Calculated properties

With PBE, we obtain for an isolated sheet of As2Te3 (uniaxially strained by +0.75% along a shortest lattice vector) a CBM depth below vacuum of 4.03 eV.
With PET-MAD-S 1.6+D3(BJ) (machine-learned potential), we obtain for Y2Sc3In2N7 in Imm2 a lowest optical phonon frequency at Γ (imaginary shown as negative) of 92.87 1/cm.
When Nb2O5 (orthorhombic T-phase, Pbam) at ambient pressure is measured, the band gap is 3.42 eV (powder, UV-vis spectroscopy). Calculations on Nb2O5 in I4/mmm (at 5 GPa) with PBE yield a calculated smallest direct gap of 1.129 eV.
Calculations on PbHfO2S in P4/mmm (at 6 GPa) with r²SCAN yield a conduction-band effective mass of 0.18 mₑ.
With LDA, we obtain for MoC in P63/mmc (cell parameters taken from MoN) a N(E) within ~0.2 eV of EF of 0.364 states/eV per atom.
With PET-MAD-S 1.6 (machine-learned potential), we obtain for TaNbN2 in P-6m2 ((11-20) in-plane biaxial strain of +1%) an atomic volume of 10.8 Å^3/atom.
Calculations on TaPtNi2Si4 in Pm with PET-OMat-S (machine-learned potential) yield a VRH shear modulus G of 48.27 GPa, an E_Hill of 131.8 GPa, a ν (Hill average) of 0.365, a longitudinal wave speed cL in a polycrystal of 5.096 km s⁻¹, a transverse elastic wave velocity in the polycrystal of 2.346 km s⁻¹ and a Debye temperature from elastic constants of 323.9 K.
Calculations on Mn6ZnGeC2 in P4/mmm ([001] axis strained uniaxially by +0.5%) with LDA yield a total magnetic moment per atom of 0.71 μB/atom.
Calculations on LiInSn2As4 in I-4 (at 3 GPa) with PBE yield a conduction-band effective mass of 0.05 mₑ.
Calculations on NaSbSTe in Pmm2 (at 2 GPa) with PBE yield a maximum first-shell bond length around sodium of 2.961 Å and a ΔV/V0 of -5.838 %.
Measurements on HgGa2Se4 (I-4) find a smallest direct gap of 1.95 eV (thiogallate, 300 K, optical). Calculations on defect chalcopyrite HgGa2Se4 in I-4 with PBE yield a calculated smallest direct gap of 0.999 eV.
With SevenNet-l3i5 (machine-learned potential), we obtain for InGa2AlO6 in Cm a VRH shear modulus G of 63.77 GPa, an E_Hill of 166.9 GPa, a ν (Hill average) of 0.309, a longitudinal wave speed cL in a polycrystal of 6.534 km s⁻¹, a transverse elastic wave velocity in the polycrystal of 3.437 km s⁻¹ and a Debye temperature from elastic constants of 505.4 K.
Calculations on LuGaSn in Imma (at 3 GPa) with PBE yield an atomic volume of 22.1 Å^3/atom.
Calculations on ZrO2 in Ccce (cell parameters taken from TiO2) with SCAN yield a conduction-band effective mass of 1.09 mₑ.
Calculations on Sr3Ti2SnO9 in P4/mmm with PBEsol yield a conduction-band effective mass of 0.60 mₑ.
With PBE, we obtain for Y2PdInSn4 in P4/mmm a N(E) within ~0.2 eV of EF of 0.502 states/eV per atom.